Zr₃Se (P6₃22, No. 182)
functional: DFT (PBE)
volumetric mass density: 6.213 g/cc
average nearest-neighbor distance: 2.586 Å
a-axis lattice constant: 6.115 Å
unit cell dimension c: 5.821 Å
average distance from the Se site to its 6 nearest neighbors: 2.586 Å

TaNbO₅ (Pm, No. 6), +1.5% uniaxial strain along [001]
functional: GLLB-SC
computed E_gap: 3.99 eV

Ta2Nb3N5 (C2/m), at 4 GPa
functional: r2SCAN meta-GGA
maximum first-shell bond length around nitrogen: 2.258 Å
relative change in volume ΔV/V_0: -1.205 %

ordered In₀.₅Ga₀.₅Se, two-dimensional crystal, -0.8% uniaxial strain in its plane, at right angles to a shortest lattice vector
functional: HSE06+D3(BJ)
remark: doubtful: the step to a band edge, which was taken from another method's bands, may not hold here
computed E_gap: 2.32 eV

ordered CuGa₀.₅Al₀.₅Te₂ (I4̄, No. 82)
functional: PET-MAD-S 1.6 (machine-learned potential)
G_H: 23.51 GPa
Hill Young's modulus E_H: 61.25 GPa
C11: 70.59 GPa
C12: 42.30 GPa
C13: 42.34 GPa
C33: 70.21 GPa

Ti₂PN (P4/mmm, No. 123), at 12 GPa
functional: DFT (PBE)
a-axis lattice constant: 3.228 Å
unit cell dimension c: 4.585 Å
volumetric mass density: 4.891 g/cc
average nearest-neighbor distance: 2.282 Å
minimum first-shell distance around Ti: 2.282 Å
maximum first-shell bond length around titanium: 2.292 Å

ordered Sc₂Se₁.₅Te₁.₅ (P2/m, No. 10)
functional: PET-OMAD-S+D3(BJ) (machine-learned potential)
minimum optical phonon frequency ω_min at the Γ point (imaginary modes negative): 64.95 cm-1

PdAu₂Ag₂Sb (P4̄m2, No. 115), +4.5% shear strain between [110] and [001]
functional: DFT (PBEsol)
computed E_gap: 0.00 eV

ZrMoCN (R3m)
functional: DFT-LDA
electronic density of states near the Fermi level (within about 0.2 eV): 0.356 states/eV per atom
Fermi velocity averaged over the Fermi surface: 5.109 10⁵ m/s
G_H: 175.8 GPa
Hill Young's modulus E_H: 443.6 GPa
C11: 546.6 GPa
C12: 195.2 GPa

antifluorite Mg₂Pb, -1.5% uniaxial strain along [001]
functional: EAM (force field)
cell volume per atom: 30.6 Å³ per atom
lab value: unstrained Mg2Pb (Fm-3m): volume 26.62 Å³/atom (diffraction)

Sn3HfF10 (Pmmm)
functional: mBJ
computed smallest direct gap: 3.142 eV

ZrWN (Cm, No. 8)
functional: DFT-LDA
electronic density of states near the Fermi level (within about 0.2 eV): 0.342 states/eV per atom

LiSc₂Ga₂ (P4/mbm, No. 127), +2.4% biaxial strain in the (100) plane, other dimensions held
functional: r2SCAN meta-GGA
remark: doubtful: the k-mesh, or the interpolation on it, may be too coarse
electronic density of states near the Fermi level (within about 0.2 eV): 0.712 states/eV per atom

SrBi2 (Cmcm)
functional: BLYP
formation energy per atom: -0.63 eV per atom

InGaAl2Sb4 (P1), P1 order with 58% unlike pairs
functional: PET-OMat-S (machine-learned potential)
bulk modulus K: 45 GPa

TlBiO3 (Pbcm)
functional: DFT (PBEsol)
cell volume per atom: 17.3 Å³ per atom

IrAl₂ (Fm3̄m, No. 225)
functional: WC
cell volume per atom: 16.8 Å³ per atom

Cr₄ZnGeC₂ (P6̄m2, No. 187)
functional: SevenNet-l3i5 (machine-learned potential)
formation energy per atom: -0.18 eV per atom

ThPt₂Si₂ (I4/mmm, No. 139)
functional: PET-MAD-S 1.6 (machine-learned potential)
remark: without LO-TO splitting
top zone-centre optical mode: 428 cm-1

MgFeAu (Amm2), at 5 GPa
functional: r2SCAN meta-GGA
magnetic moment per atom: 0.93 Bohr magnetons per atom

ordered Al₀.₆₂₅Ga₀.₃₇₅Te₀.₅Se₀.₅, two-dimensional crystal, -0.8% biaxial strain in its plane
functional: DFT (PBE)
remark: doubtful
ionization energy: 4.89 eV

ordered Mg₀.₂₅Cd₀.₂₅Zn₀.₅O (P3m1, No. 156), -2.25% biaxial strain in the (0001) plane
functional: DFT (PBEsol)
perpendicular strain ε_⊥ along the (0001) normal: 2.168 %

CoCuTe₄ (P2₁/c, No. 14)
functional: PW91
cell volume per atom: 22.8 Å³ per atom

ordered Si₀.₂₅Ge₀.₇₅ (C2/m, No. 12)
functional: DFT (PBEsol)
average distance from the Si site to its 4 nearest neighbors: 2.406 Å